Computed values

ordered Hf₀.₂₅Ti₀.₇₅Si (space group Pmmm) was studied in DFT-PBEsol, where its volume equals 14.9 Å³/atom.
Within r²SCAN+SOC, La4BiSb (space group Cmcm) (remark: doubtful: it includes the strain energy of another functional's geometry) is found to have an energy relative to the I4mm order of 1.777 meV/atom.
PdCrO3 (space group C2/c) was studied in DFT (r2SCAN), where its net magnetic moment equals 0.40 μB/atom.
Within DFT-PBE, MnCoPtNi (space group Pmmm) is found to have a density of states within about 0.2 eV of the Fermi level of 1.089 states/eV per atom, a spin polarisation near the Fermi level of 32.92 % and a largest spin moment on one atom of 2.898 μB.
Nb₂O₈RuTi (space group P2/m) was studied in DFT-PBE, where its lattice constant a equals 4.746 Å, its lattice constant b equals 3.023 Å, its lattice constant c equals 9.549 Å, its density equals 5.608 g/cm³, its mean distance to the nearest neighbour equals 1.979 Å and its β of the conventional cell equals 90.47 °.
AlO₆Sc₂Y (space group P4/mmm) was studied in MACE-MPA-0 (machine-learned potential) (remark: without LO-TO splitting), where its highest zone-center phonon frequency equals 604 cm-1.
Ga2AsSb (space group P3m1) was studied in DFT-PBEsol, where its density equals 5.447 g/cm³, its mean distance to the nearest neighbour equals 2.508 Å, its lattice constant a equals 4.155 Å, its lattice constant c equals 6.853 Å and its mean distance from the Ga site to its 4 nearest neighbours equals 2.555 Å.
Within DFT-PBEsol, InGa3P4 (space group Amm2) is found to have a volume of 21.4 Å³/atom.
PtS2 (space group P-3m1) was studied in PBE+D3(BJ) (remark: without LO-TO splitting), where its highest zone-center phonon frequency equals 332 cm-1. In experiments on PtS2 (P-3m1), the highest zone-centre phonon is 343 cm⁻¹ (film, Raman).
Within DFT-PBEsol, Mo₂N₃Ti (space group P3̄m1) (external pressure of 1.5 GPa) is found to have a volume of 9.6 Å³/atom.
BN (space group F4̄3m) was studied in vdW-DF-cx, where its volume equals 6.0 Å³/atom. As measured, BN (F-43m) has a volume of 5.91 Å³/atom (diffraction).
PbSeTe₂Zn₂ (space group Cm) was studied in HSE06@PBE, where its calculated smallest direct gap equals 1.383 eV.
GePb₂Se₃ (space group P3̄m1) (33% unlike-species pairs, P3̄m1 ordering) was studied in PET-MAD-S 1.6 (machine-learned potential), where its volume equals 27.2 Å³/atom.
CoFeNiPd (space group Pmmm) ((100) biaxial strain, ε = -1.5%) was studied in DFT-PBEsol, where its lattice constant a equals 3.625 Å, its lattice constant b equals 3.527 Å, its lattice constant c equals 3.636 Å, its density equals 9.999 g/cm³, its mean distance to the nearest neighbour equals 2.529 Å and its shortest distance from Ni to its first shell of neighbours equals 2.529 Å.
ordered PbSe₀.₅Te₀.₅ (space group R3̄m) was studied in DFT-PBE, where its calculated smallest direct gap equals 0.479 eV. Experiment gives PbSe0.5Te0.5 (alloy, Fm-3m) a band gap of 0.3 eV (300 K, optical gap).
GeNi₃PdSi₃ (space group Pm) was studied in DFT-PBE, where its density of states within about 0.2 eV of the Fermi level equals 0.276 states/eV per atom.
HfN₃TiZr (space group Imm2) ((001) biaxial strain, ε = -3%) was studied in DFT-PBE, where its lattice constant a equals 3.071 Å, its lattice constant b equals 4.346 Å, its lattice constant c equals 9.720 Å, its density equals 9.206 g/cm³, its mean distance to the nearest neighbour equals 2.174 Å and its shortest distance from Zr to its first shell of neighbours equals 2.173 Å.
Within revTPSS, alpha-OPb is found to have a calculated smallest direct gap of 2.247 eV. As measured, OPb (P4/nmm) has a smallest direct gap of 2.84 eV (300 K, optical absorption).
As₂GeOSi (space group Cc) was studied in DFT-PBEsol, where its volume equals 20.4 Å³/atom.
Within DFT (r2SCAN), CHfN₂Ti₂ (space group P3m1) (lattice fixed to that of HfZr₂CN₂) is found to have a density of states within about 0.2 eV of the Fermi level of 0.427 states/eV per atom.
Within DFT-PBEsol, cryolite-type F₆InNa₃ is found to have a volume of 13.6 Å³/atom.
Al₂AsGaP₂ (space group P3m1) was studied in PET-OMat-S (machine-learned potential), where its volume equals 21.7 Å³/atom.
Within PW91, ordered Mg₀.₂₅Zn₀.₇₅O (space group P3m1) (+2% (0001) biaxial strain, out-of-plane dimension fixed) is found to have a calculated smallest direct gap of 1.199 eV. Measurements on Mg0.25Zn0.75O (alloy, wurtzite, P63mc) find a band gap of 3.8 eV (film, 300 K, optical absorption).
Within DFT-PBEsol, NbO₆Pb₂Sc (space group Pmm2) (remark: doubtful) is found to have a mean electron effective mass of 0.87 m_e.
Within mBJ, KLaO₆Zr₂ (space group Pmm2) is found to have a mean electron effective mass of 3.99 m_e.
Within rigid-ion Morse (force field), SnSi3O8 (space group P2/m) (+0.75% uniaxial strain along [001]) is found to have a volume of 9.2 Å³/atom.
monoclinic Ge₂In₂O₇ (external pressure of 6 GPa) was studied in DFT (r2SCAN), where its longest distance from In to its first shell of neighbours equals 2.201 Å and its change in volume equals -3.867 %.
Co₅Y (space group P6/mmm) (-1.5% (0001) biaxial strain, out-of-plane dimension fixed) was studied in SevenNet-l3i5 (machine-learned potential), where its energy relative to the unstrained cell equals 5.864 meV/atom and its mean in-plane stress, positive in tension equals -4.663 GPa.
CoFe₂Ni₉ (space group Cmmm) was studied in DFT-PBEsol, where its net magnetic moment equals 1.09 μB/atom.
ordered PdSi₀.₂₅Ge₀.₇₅ (space group P2₁/m) (external pressure of 6 GPa) was studied in DFT (r2SCAN), where its density of states within about 0.4 eV of the Fermi level equals 0.256 states/eV per atom.
Within vdW-DF, wurtzite MgO ((112̄0) biaxial strain, ε = -1.5%) is found to have an energy relative to the unstrained cell of 2.689 meV/atom and a mean in-plane stress, positive in tension of -2.201 GPa.
NbS₅Se₃W₃ (space group P3m1) was studied in rev-vdW-DF2, where its volume equals 19.2 Å³/atom.